DFT results

We ran DFT (r2SCAN) on beta-Y2Si2O7 [C2/m] and found that its V/N is 13 Å3/atom. Experiment gives it a volume of 12.91 Å³/atom (100 K, diffraction).
When ordered Mg0.25Zn0.75O [Cm] is calculated with SevenNet-0 (machine-learned potential), the V/N is 12 Å3/atom.